Formula; Space group; System; Method; Remark; V/N [Å^3/atom]; expt.
orthorhombic Zn₂Hg₃SeTe₄; Imm2; -; PBE; -; 31.7; -
TaWMo; Fmm2; -; EAM (force field); -; 16.4; -
monoclinic TaWMo₂; P2/m; (001)-plane biaxial strain: +1%; PET-OMAD-S (machine-learned potential); -; 16.1; -
trigonal ZrWTaC₃; P3m1; -; PBEsol; -; 11.2; -
beta-tridymite SiO₂; P6₃/mmc; -; PET-OMat-S+D3(BJ) (machine-learned potential); -; 17.2; volume 15.23 Å³/atom (diffraction)
LaVZn2; P4/mmm; -; r2SCAN; "not the ground state; doubtful"; 20.0; -
tetragonal CoNiSi₄; P4/mmm; (001)-plane biaxial strain: +1.5%; GFN1-xTB (tight binding); -; 14.3; -
orthorhombic BaPbTi₂O₆; Pmm2; -; PBE+U; -; 13.1; -
orthorhombic Zr₃TiO₈; C222; -; rigid-ion Morse (force field); -; 13.6; -
Cr3Si-type Nb₃Rh; -; -; PBEsol; -; 16.6; volume 16.73 Å³/atom (diffraction)
3C-Ag; -; -; PET-OMat-S (machine-learned potential); -; 17.9; volume 17.06 Å³/atom (diffraction)
monoclinic Ga₅AlP₆; Cm; -; GFN1-xTB (tight binding); -; 22.3; -
monoclinic Mg₂Zn₂SeTe₃; Pm; (001)-plane biaxial strain: +1%; MACE-MPA-0 (machine-learned potential); -; 31.0; -
trigonal Mo₂Rh₃; P3̄m1; 20 GPa; CHGNet 0.3.0 (machine-learned potential); -; 14.0; -
orthorhombic WMo; Cmmm; -; PET-OMat-S (machine-learned potential); -; 16.0; -
cubic Li₃AuO; Pm3̄m; -; SevenNet-0 (machine-learned potential); -; 13.3; -